Formula  Symmetry  System  experimental value  Method  Result
InGa4NAs4  Cm, #8  -  -  HISS+SOC  computed E_g (direct) 0.491 eV; harmonic average of the effective mass of holes over crystal directions 0.126 mₑ
TlCdBr3  Pnma, #62  (010)-oriented surface, thickness t = 4.1 Å  -  HISS  computed E_g (direct) 5.101 eV
MgCdTe2  Cm  (010) surface, 11.4 Å film  -  HSE06  computed E_g (direct) 2.672 eV
Ga2PAs  -  (010)-oriented film, thickness ≈ 14 Å, indexed as {11-20} in the underlying hexagonal cell  -  HSE06  computed E_g (direct) 1.390 eV
SiN2  Pa-3, #205  (110)-oriented surface, thickness t = 6.3 Å  -  BEEF-vdW  computed E_g (direct) 0.880 eV
AgGaO2  Pna21  (100) surface, 10.9 Å film  bulk AgGaO2 (Pna21): band gap 2.2 eV (powder)  HSE06  computed E_g (direct) 1.821 eV
BaCa3Se4  P4/mmm  (110) surface, 15.3 Å film  -  HSEsol  computed E_g (direct) 2.852 eV
Hf2ZrS3Se3  P31m, #157  ultrathin sheet, 2-layer-thick film  -  mTASK  computed E_g (direct) 2.319 eV